DFT results

HSE06 hybrid DFT gives orthorhombic WO2 a computed energy band gap of 1.5 eV.
r2SCAN meta-GGA gives Hf3Ge2Nb2N4 (P-6m2) a volume per atom of 13 Å3/atom.
PBE0 predicts that LiAlO2 (I-42d) has a computed smallest direct band-gap energy E_g,dir of 7.90 eV, a ρ of 2.72 g/cc and an energy above the convex hull of competing phases of 25 meV per atom. When LiAlO2 (γ, P41212) is measured, the density is 2.55 g/cm³.
r2SCAN meta-GGA gives NiCu2Ga5 (R-3m) a ρ of 7.51 g/cc, an energy above the convex hull of competing phases of 17 meV per atom, a cohesive energy of 3.51 eV/atom and a total DOS at the Fermi energy of 0.22 per eV per atom.
r2SCAN+D4 gives 3R-WS2 a bulk modulus B of 57 GPa. As measured, WS2 (P63/mmc) has a bulk modulus of 61 GPa.
r2SCAN meta-GGA gives BiVO4 (P21/m) a magnetic moment per atom of 0.0 Bohr magnetons per atom.
r2SCAN meta-GGA gives the (21-30) surface of NiAs-type CuSn (P63/mmc) an E_vac − E_F of 4.4 eV.
DFT (PBEsol) predicts that CsLaIr4Ge2Si2 (P4/mmm) has a ρ of 9.96 g/cc and a total DOS at the Fermi energy of 0.44 per eV per atom.
r2SCAN+rVV10 gives the (0001) surface of Ca5Ga12(OH)8S12Cl2 (P-3m1) an IE (semilocal DFT) of 8.70 eV and an electron affinity (semilocal DFT) of 8.10 eV.
r2SCAN+rVV10 gives Sb3NF6 (R3) a magnetic moment per atom of 0.0 Bohr magnetons per atom.
a search for surface states (r2SCAN) predicts that Ba2Ge3SiO10 (Pc) has a computed extension of empty surface states into the gap from the conduction band edge of 0.07 eV, a computed extension of filled surface states into the gap from the valence band edge of 0.13 eV and a computed energy range of the band gap covered by surface states of 0.20 eV.
RPBE predicts that a PdO2(110) slab (Pnnm) has an adsorption energy of OH calculated with the RPBE functional of 1.18 eV, an adsorption energy of OOH calculated with the RPBE functional of 4.06 eV and an E_ads(OH) − E_ads(OOH) (RPBE) of -2.88 eV.
r2SCAN+rVV10 predicts that GdAgMg8Hg22Te32 (Cm) has a volume per atom of 35 Å3/atom.
HSE06 hybrid DFT gives AlPaBr6Cl2 (C2) a computed energy band gap of 3.3 eV.
PET-MAD corrected by r2SCAN, by heating in classical dynamics gives Cs11Sb3O13 (P1) (temperature: 1200) a temperature of the first symmetry change of the time-averaged structure in molecular dynamics with a DFT-corrected potential of 150 K.
optB86b-vdW gives TaMoTe2S2 (P-3m1) a computed energy band gap of 0.0 eV.
r2SCAN+rVV10 gives ilmenite NaBiO3 (R-3) a volume per atom of 14 Å3/atom. When NaBiO3 (R-3) is measured, the volume is 14.30 Å³/atom (diffraction).
r2SCAN+rVV10 predicts that Ba10Ge2O11 (R-3m) has a ρ of 5.88 g/cc, an energy above the convex hull of competing phases of 55 meV per atom and a cohesive energy of 5.28 eV/atom.
r2SCAN meta-GGA predicts that Co8Ge13Te11 (P1) has a ΔE_f of -0.1 eV/atom.
r2SCAN meta-GGA gives Zr15O8 (P31m) (remark: the magnetic order is undecided) a magnetic moment per atom of 0.0 Bohr magnetons per atom.
r2SCAN meta-GGA gives LuMnB2 (Pnma) a ΔE_f of -0.5 eV/atom.
r2SCAN meta-GGA gives a Li2HfZrCo2Si2(101) slab (P-4m2) (no spin) (remark: may be polar) an E_surf of 1.7 J m-2.
r2SCAN+rVV10 predicts that a Tl2CS3(001) slab (Cmcm) (remark: perhaps lowered by a distortion) has an E_surf of 0.2 J m-2.
r2SCAN meta-GGA gives Hf35TlSn3GeC28Sb10 (P3) a magnetic moment per atom of 0.0 Bohr magnetons per atom.
r2SCAN+rVV10 predicts that K2NiTe2 (Immm) has a ΔE_f of -0.8 eV/atom.
r2SCAN meta-GGA gives LaCo4AlO3N (P4mm) a ΔE_f of -1.5 eV/atom.
r2SCAN+rVV10 predicts that a PdAg2(107) slab (I4/mmm) has an E_surf of 1.5 J m-2.
r2SCAN+rVV10 predicts that AgCuGaBS4 (P2221) has a ρ of 4.57 g/cc, an energy above the convex hull of competing phases of 49 meV per atom and a cohesive energy of 4.11 eV/atom.
r2SCAN+rVV10 gives RbLa2O2 (I4/mmm) a bulk modulus B of 19 GPa.
r2SCAN meta-GGA predicts that an Y2Ni7Pt48Zn7(111) slab (Fm-3m) has a r2SCAN-calculated energy of nondissociative adsorption of H2O of -1.05 eV.
r2SCAN meta-GGA gives Fe3CoB4 (Pmm2) a largest local moment of 2.02 μ_B, a volume magnetization μ_0M of 0.47 T, a spin polarization ratio at the Fermi energy (absolute value) of 22 % and an energy gain of the FM state over the most stable alternative spin configuration of -7 meV per magnetic atom.
r2SCAN+rVV10 gives a neutral S vacancy defect in Ca3CdS4 (Pm-3m) (S-rich) a formation energy E_f of 3.3 eV.